Simulation summary

At the DFT-PBE level, zirconium silicon sulfide(1 0 0) in No. 129 (16.0 Å thin film) shows a calculated band gap of 0.0 eV. Experimentally, bulk ZrSiS (tetragonal layered, P4/nmm) has a band gap of 0 eV (metallic, no gap).
According to PBE+D4, ZnMg2Si2(0 0 1) in No. 13 (10.0 Å thin film) has a density of states N(E) averaged over approximately EF ± 0.2 eV of 0.147 states/eV per atom.
According to PBE+D3(BJ), a two-dimensional (2D) nanosheet of Nb2SeS3Br4 in No. 8 (number of layers: 1) (remark: doubtful) has a directional harmonic mean hole mass ⟨1/mh*⟩⁻¹ of 2.155 m_0.
According to DFT-PBEsol, a carbon atom occupying a phosphorus lattice site in diiridium phosphide in No. 225 (site fraction 1/8) has a density of states N(E) averaged over approximately EF ± 0.4 eV of 0.368 states/eV per atom.
According to SevenNet-0+D3(BJ) (machine-learned potential), a neutral lead monovacancy in PbSi2C3 in No. 186 (36-atom simulation cell, with respect to the elemental phases) has a formation energy E_f of -2.9 eV.
According to DFT-PBEsol, zincblende boron phosphide(1 1 0) (14.4 Å thin film) has an IP of 5.5 eV.
At the PBE0@PBE level, Ca4F6BrCl in No. 6 shows a calculated band gap of 7.2 eV.
According to DFT (r2SCAN), ordered Sc0.6Al0.2In0.2N in No. 8 has a calculated band gap of 1.6 eV.
According to DFT (LDA), a neutral oxygen monovacancy (3-fold site) in Zr2PbBaO6 in No. 38 (30-atom simulation cell, with respect to the elemental phases) (remark: doubtful: it includes the strain energy of another functional's geometry) has a formation energy E_f of 5.5 eV.
At the DFT (LDA) level, Sc9B3In2Sn in P-3m1 (remark: doubtful) shows a density of states N(E) averaged over approximately EF ± 0.4 eV of 0.668 states/eV per atom.
According to DFT-PBEsol, PdTiSi2(0 1 0) in No. 11 (7.0 Å thin film) has a vacuum work function of 4.6 eV.
At the DFT (r2SCAN) level, a sheet of SnPtSSe3 shows a ΔE_mix vs. isostructural 2D Pt2SSe3 and 2D Sn2SSe3 of -5.348 meV atom⁻¹.
At the PET-MAD-S 1.6 (machine-learned potential) level, GaAl2PAs2 in No. 1 shows a VRH shear modulus G of 42.01 GPa, a Young's modulus E in the Hill approximation of 105.0 GPa, a highest phonon frequency at q = 0 for the cell used in the calculation of 419.0 cm^-1, a mixing energy relative to Ga3PAs2 and Al3PAs2 in the P3m1 structure of 1.743 meV atom⁻¹, an isotropic Poisson ratio (VRH) of 0.250 and an empirically estimated Vickers hardness of 6.344 GPa.
According to Stillinger-Weber (force field), Zn5CdTeS2Se3 in No. 8 has a VRH shear modulus G of 35.01 GPa, a Young's modulus E in the Hill approximation of 91.51 GPa, a highest phonon frequency at q = 0 for the cell used in the calculation of 425.0 cm^-1, a mixing energy relative to CdZn5S3Se3 and CdZn5Te3Se3 in the Cm structure of 12.57 meV atom⁻¹, an isotropic Poisson ratio (VRH) of 0.307 and a polycrystalline longitudinal elastic wave velocity vl of 4.966 km/s.
At the DFT-PBE level, ordered YAlGe0.5Si0.5(0 1 0) in No. 38 (8.0 Å thin film) (remark: doubtful: it includes the strain energy of another functional's geometry) shows a surface energy σ of 1.2 J m-2.
At the DFT-PBE level, an iron atom occupying a tungsten lattice site in Co4WNb in No. 216 (site fraction 1/4) shows a density of states N(E) averaged over approximately EF ± 0.4 eV of 1.515 states/eV per atom, a spin polarisation of the electronic states near the Fermi level of -17.93 %, a total magnetic moment per cell of 10.56 Bohr magnetons and a maximum local spin moment of 2.507 Bohr magnetons.
At the optB88-vdW level, a neutral Cd vacancy (site 4 of 6) in Cd3SSe2 in Cm (36-atom cell, from the pure elements) (remark: doubtful: it includes the strain energy of another functional's geometry) shows a formation energy E_f of 3.2 eV.
According to DFT (r2SCAN), a tin atom occupying an arsenic lattice site in Cu2BaAs2 in No. 139 (site fraction 1/10) has a unit-cell parameter a of 4.253 Å, a c of 11.66 Å, an average of the 4 shortest interatomic distances from the doping site of 2.632 Å and a lattice volume change on a per-atom basis of 1.431 %.
At the hybrid DFT (HSE06) level, a thin film exposing the (001) face of rubidium fluoride (thickness ≈ 11 Å) shows a calculated band gap of 6.4 eV.
According to r2SCAN+rVV10, Zn substituting for Ga in zinc-blende GaSb in F-43m (1 in 16) has a calculated energy gap between occupied and unoccupied states of 0.000 eV.
According to DFT-PBE, Sn2Pb2Au(1 0 0) in No. 41 (6.9 Å thin film) has a nearest-neighbor distance averaged over all atoms of 2.801 Å, a z_max − z_min of the slab's atomic positions of 5.926 Å and a closest atom–atom distance of 2.728 Å.
According to DFT-PBE, a neutral silicon monovacancy in ordered Ge0.5Si0.5O2 in No. 65 (24-site supercell) (remark: doubtful: the moment doesn't fit the electron count, so bands are partly filled on this k-mesh) has a total magnetic moment per cell of 3.658 Bohr magnetons and a maximum local spin moment of 0.304 Bohr magnetons.
According to DFT-PBEsol, Fe substituting for Ni in BaNiS2 in P4/nmm (12.5% Fe) has a unit-cell parameter a of 4.351 Å, a c of 8.782 Å, an average of the 5 shortest interatomic distances from the doping site of 2.279 Å and a lattice volume change on a per-atom basis of 0.316 %.
At the DFT-PBE level, PtSnSe4(1 1 0) in No. 74 (5.4 Å thin film) shows a calculated smallest valence-to-conduction band gap at the same k-point of 0.234 eV.